DFT results

Compound, Symmetry, System, Functional, Remark, Result, measured
Hf₂ZrC₂N, "P-3m1, #164", -, r²SCAN, -, atomic volume 12.4 Å3/atom, -
ZnTe, F-43m, at 2 GPa, PBEsol, -, CBM effective mass 0.09 m_0, ZnTe (F-43m) at ambient pressure: electron mass = 0.12 m_e (average weighted mass)
beta-cristobalite-like carbon dioxide, -, -, r²SCAN, -, ρ 3.199 g cm⁻³; ⟨dNN⟩ 1.394 angstrom; lattice parameter a 3.920 angstrom; lattice constant c 5.946 angstrom; mean distance d_avg of the 4 nearest atoms from the C site 1.394 angstrom, "CO2 (cubic, Pa-3): density = 1.56 g/cm³ (194 K)"
MgSnO₂, "P-4m2, #115", constrained to the MgZnO₂ lattice, HSEsol, -, computed bandgap 0.00 eV, -
Y₄BiAs₃, "Pm-3m, #221", -, PBEsol, -, transverse acoustic velocity vT in polycrystalline form 2.738 km/s; θD from the mean sound velocity 307.2 K, -
NbIn, "I4₁/amd, #141", -, PBEsol, -, "DOS within ~0.2 eV of EF 0.608 states/eV per atom; Fermi-surface average of vF 3.230 10⁵ m/s; direction-averaged Drude plasma frequency 3.054 eV; in-plane Drude plasma frequency 2.511 eV; bare c-axis plasma frequency ωp,c 3.920 eV; directionally averaged resistivity–mean free path product 20.05 10⁻¹⁶ Ω m²", -
Li₂CN₂ (lithium carbodiimide), "I4/mmm, #139", -, LDA, without LO-TO splitting, highest optical phonon frequency at Γ 2096 cm⁻¹, "highest zone-centre phonon = 2035 cm⁻¹ (powder, diffuse-reflectance FTIR)"
NiAs-type magnesium sulphide, -, -, HSE06, -, computed bandgap 4.48 eV, -
rhombohedral potassium niobium oxide, "R3m, #160", at 6 gigapascals, PET-OMAD-S (machine-learned potential), -, Tr(κL)/3 at 300 K 10.74 W/m·K; lattice contribution to the thermal conductivity normal to the c axis at 300 K 10.62 W/m·K; κL along the c axis at 300 K 10.99 W/m·K; mean κ_lat of the monoisotopic crystal at T = 300 K 10.79 W/m·K, "KNbO3 (orthorhombic, Amm2) at ambient pressure: thermal conductivity = 4 W/(m K)"
C15 NaPt₂, "Fd-3m, #227", -, LDA, doubtful, DOS within ~0.2 eV of EF 0.389 states/eV per atom, -
Ba, Im-3m, -, LDA, -, DOS within ~0.2 eV of EF 1.279 states/eV per atom; modulus of rigidity (Hill average) 6.57 GPa; VRH-averaged elastic modulus E 16.19 GPa; C11 13.52 GPa; C12 8.38 GPa; C44 12.06 GPa, "shear modulus = 4.9 GPa (bcc), Young's modulus = 12.4 GPa (BCC, 298 K), C11 = 12.6 GPa (single crystal), C12 = 8 GPa (single crystal), C44 = 9.5 GPa (single crystal)"
ordered Ga₀.₂₅Al₀.₇₅N, "P-4m2, #115", -, PBEsol, -, modulus of rigidity (Hill average) 115.4 GPa; VRH-averaged elastic modulus E 290.0 GPa; C11 393.1 GPa; C12 48.07 GPa; C13 156.5 GPa, -
Pt (platinum), -, under +2.4% shear between [110] and [001], r²SCAN, -, DOS within ~0.2 eV of EF 1.714 states/eV per atom; Fermi-surface average of vF 4.317 10⁵ m/s; direction-averaged Drude plasma frequency 8.829 eV; directionally averaged resistivity–mean free path product 3.741 10⁻¹⁶ Ω m²; E_strain 1.528 meV/atom; stress in shear 1.544 GPa, unstrained Pt (Fm-3m): plasma energy = 5.1 eV
ordered LaSb₀.₂₅P₀.₇₅, "Pm-3m, #221", -, PBEsol, -, computed bandgap 0.00 eV, -
HgF2, Fm-3m, at 6 GPa, r²SCAN, -, harmonic average of the effective mass of holes over crystal directions 2.278 m_0, -
AlBN₂, "R3m, #160", -3% (11-20) biaxial strain, PBE0@PBE, -, computed minimum direct band gap 5.957 eV, -
TaCuNiAl, "P4mm, #99", -, PBEsol, -, K0 182 GPa, -
OsB2, P63/mmc, -, PBE, -, atomic volume 9.2 Å3/atom, OsB2 (Pmmn): volume = 9.14 Å³/atom (diffraction)
rock-salt zinc(II) oxide, "Fm-3m, #225", -, PBEsol, -, K0 188 GPa, "bulk modulus = 191 GPa (powder, 300 K, X-ray P-V-T Birch-Murnaghan fit)"
A15 Mo₃Ge, -, -, LDA, -, E_form -0.20 eV/atom, formation enthalpy = -21 kJ/mol
TaAl₃ (tantalum trialuminide), "P4/mmm, #123", -, PBEsol, without LO-TO splitting, highest optical phonon frequency at Γ 295 cm⁻¹, -
Mo₂CGe, "P-6m2, #187", -, LDA, -, DOS within ~0.2 eV of EF 0.401 states/eV per atom; Fermi-surface average of vF 4.491 10⁵ m/s, -
LiIn₂Ge, "Fm-3m, #225", -, PBEsol, -, E_form -0.04 eV/atom, -
ordered Na₀.₇₅Li₀.₂₅Cl, "Pm-3m, #221", -, PBE+D3(BJ), -, atomic volume 20.5 Å3/atom, -